formula	space group	system	theory	remark	volume [Å³/atom]	measured
CS2	Cmce	-	r²SCAN+D3(BJ)	-	25.5	-
Ba2WTiO6	Fm-3m	-	PET-OMat-S (machine-learned potential)	-	13.7	-
ordered Ge0.75Si0.25	P21/m	(001) in-plane biaxial strain of +1%	Tersoff (force field)	-	22.3	-
Y2W	I4/mmm	pressurized to 2 GPa	r²SCAN+SOC	-	25.6	-
MnFeGe2	P4/mmm	(100) in-plane biaxial strain of -0.75%	r2SCAN	doubtful: this method may have relaxed the cell to another structure than the given one	13.6	-
CuCoSnSe4	Imma	+2% biaxial strain in the (001) plane	HSE06	-	21.3	-
lacunar spinel Nb4GaS8	-	pressurized to 2 GPa	TM	-	18.6	Nb4GaS8 (F-43m) at ambient pressure: volume = 19.15 Å³/atom (50 K, diffraction)
delafossite CuInO2	R-3m	uniaxially strained by -1% along [1-100]	SevenNet-l3i5+D3(BJ) (machine-learned potential)	-	13.8	unstrained CuInO2 (R-3m): volume = 13.60 Å³/atom (diffraction)
delta-AuSn	P63/mmc	+2% biaxial strain in the (0001) plane	AM05	-	23.5	unstrained AuSn (P63/mmc): volume = 22.35 Å³/atom (diffraction)
FeRh3Al2	P4/mmm	(001) in-plane biaxial strain of -2.4%	PBEsol	-	12.8	-
Pd3TaTeSe7	Pm	uniaxially strained by -2.4% along [001]	r²SCAN+D3(BJ)	-	21.7	-
C2Si5	R3m	-	PET-OMat-S (machine-learned potential)	doubtful: it relaxed to a cell whose proportions differ from the given one's by over 8%	14.0	-
Nb4MoSi3C8	P3m1	(0001) in-plane biaxial strain of -1.6%	PET-OMAD-S (machine-learned potential)	-	12.2	-
VIr4Ni3	I4/mmm	-	HSEsol	-	12.2	-
C8H4Cl2O2	C2/c	-	rVV10	-	11.9	-
C4H7N3Te2	P21/c	-	rVV10	doubtful: the cells may differ in a second way, such as a distortion that only some of them made, so their differences needn't come from the stated change	13.1	-
C6H8FNS2	P41	-	HSE06+D3	-	10.1	-
AgNiS2	P63/mmc	(0001) in-plane biaxial strain of +0.75%	PBEsol	-	17.1	-
MnAl	Pm-3m	(001) in-plane biaxial strain of +2.4%	MS1	-	12.8	-
HfRu2Cu	P4/mmm	-	PBEsol	-	14.3	-
LiGeBiSe3	P3m1	-	MS2	-	23.2	-
Au4Pb	I4/m	-	HISS+SOC	doubtful: it relaxed to a cell whose proportions differ from the given one's by over 8%	19.6	-
rock-salt GaP	Fm-3m	-	SG4	-	16.3	GaP (F-43m): volume = 20.24 Å³/atom (diffraction)
Li2PtIn	F-43m	-	PBEsol	-	15.6	-